DFT results

Q: What does PET-OMat-S (machine-learned potential) give for AlCrNbC (11-20) (space group P-6m2) (d_slab = 6.0 Å)?
A: The surface energy γ is 2.37 J/m2.

Q: What does r²SCAN+rVV10 give for rutile-type molybdenum dioxide (001) (d_slab = 6.7 Å)?
A: The near-Fermi-level density of states (DOS, window half-width ≈ 0.2 eV) is 0.204 states/eV per atom.

Q: What does Stillinger-Weber (force field) give for CdZn3S2Se2 (space group Fmm2)?
A: The B0 is 77 GPa.

Q: What does Stillinger-Weber (force field) give for Cd2HgS3 (space group Cmc21)?
A: The cell volume per atom is 24.9 Å3/atom.

Q: What does DFT-PBE give for Ca6AsNSb2 (space group Fm-3m)?
A: The heat of formation is -1.03 eV atom⁻¹.

Q: What does DFT (LDA) give for Ti2SiGe (space group C2/m)?
A: The near-Fermi-level density of states (DOS, window half-width ≈ 0.2 eV) is 0.558 states/eV per atom.

Q: What does LAK give for GeSiO4 (space group C2221) (remark: doubtful: it includes the strain energy of another functional's geometry)?
A: The heat of formation is -2.40 eV atom⁻¹.

Q: What does DFT (r2SCAN) give for Al3Ni2Co (10-10) (space group P-3m1) (d_slab = 14.0 Å) (remark: doubtful: it includes the strain energy of another functional's geometry)?
A: The surface energy γ is 2.23 J/m2.

Task: estimate the DFT (LDA) result for the (010) surface of Sc2TiSiO7 (space group Cm) (8.6 Å film).
Answer: ⟨dNN⟩ 1.758 angstrom, slab thickness between the outermost nuclei 7.593 angstrom and shortest interatomic distance 1.610 angstrom

Q: What does optB88-vdW give for a sheet of HfSSe (space group P3m1) (2 layers)?
A: The cleaving energy is 0.37 J/m2.

Q: What does MACE-MPA-0+D3(BJ) (machine-learned potential) give for a substitutional P impurity at the Te site in indium monotelluride (space group P6_3/mmc) (1/16 substitution)?
A: The substitution energy E_sub is 0.96 eV.

Q: What does optB88-vdW give for ZrHfCN (space group P3m1) (remark: doubtful: it includes the strain energy of another functional's geometry)?
A: The heat of formation is -1.38 eV atom⁻¹.

Q: What does WC give for ruthenium (0001) (d_slab = 8.6 Å)?
A: The calculated energy gap is 0.00 eV.
When bulk Ru (P63/mmc) is measured, the band gap is 0 eV (a metal, no gap).

Q: What does PET-OMat-S (machine-learned potential) give for CuLiH2 (110) (space group I-42d) (d_slab = 6.0 Å)?
A: The surface energy γ is 0.59 J/m2.

Q: What does r²SCAN+D3(BJ) give for a sheet of WMoSe4 (space group Cm) (2 layers) (remark: doubtful)?
A: The electron affinity (EA) is 3.90 eV.

Task: estimate the DFT (LDA) result for a substitutional Bi impurity at the Si site in Mg2GeSiN4 (space group Pc) (1/4 substitution).
Answer: net spin magnetic moment per cell 0.999 μB and max. atomic spin moment ms 0.113 μB